Simulation summary

WC predicts that columbite titania (uniaxial [001] strain of +1.6%) (remark: doubtful) has an effective mass of electrons of 1.85 m_0. In experiments on unstrained TiO2 (anatase, I41/amd), the electron mass is 1 m_e (approximate).
PW91 predicts that trigonal Al2InSb2As [#156] has a heat of formation of -0.22 eV/atom.
B3LYP predicts that cubic PZO [#221] has a calculated VBM–CBM gap of 3.95 eV.
SevenNet-0 (machine-learned potential) predicts that monoclinic SnGe2Si3N8 [#5] has a Voigt–Reuss–Hill shear modulus of 91.94 GPa, a modulus of elasticity (Hill average) of 239.8 GPa, a VRH Poisson's ratio of 0.304, an empirical Vickers hardness estimate of 13.88 GPa, a longitudinal sound velocity v_l (polycrystalline) of 8.219 km/s and a polycrystalline transverse sound velocity of 4.359 km/s.
DFT (PBE) gives tetragonal MnRbCsCl4 [#107] (ferromagnetic (110) planes stacked antiferromagnetically) a highest spin moment of any atom of 4.390 μB and a ΔE vs. FM start of -67.46 meV per Mn atom.
LAK predicts that monoclinic NbLaBa2O6 [#12] (+1.5% biaxial strain parallel to (010)) has a calculated minimum vertical band gap of 3.787 eV.
DFT (r2SCAN) gives WO3 [Pm-3m] a lattice constant a of 3.808 Å, a density ρ of 6.973 g/cm^3 and a mean distance to the closest neighbouring atom of 1.904 Å. Experimentally, it has a = 3.772 Å (powder). Experimentally, WO3 (P21/c) has a density of 7.16 g/cm³ (specific gravity).
DFT (PBE) predicts that trigonal Cr2W4CN [#164] (remark: doubtful) has a heat of formation of 0.25 eV/atom.